DFT results

Formula, Symmetry, Case, Functional, Remark, Calculated minimum direct energy gap [eV], expt.
C6H5NO2, P-1, at 2 GPa, HSE06+D3, doubtful: two programs disagree under rVV10, 4.289, -
orthorhombic BaSi2, Pnma, "+3.6% biaxial strain in the (100) plane, other dimensions held", HSE06, -, 1.507, "BaSi2 (Pnma): smallest direct gap = 1.39 eV (film, 500 nm, 295 K, direct absorption edge from photocurrent spectrum)"
C6Br4O6Ru2, C2/m, P = 8 GPa, optB88-vdW, -, 2.159, -
Rb2AuBr7, I4/mmm, -, PBEsol, -, 1.101, -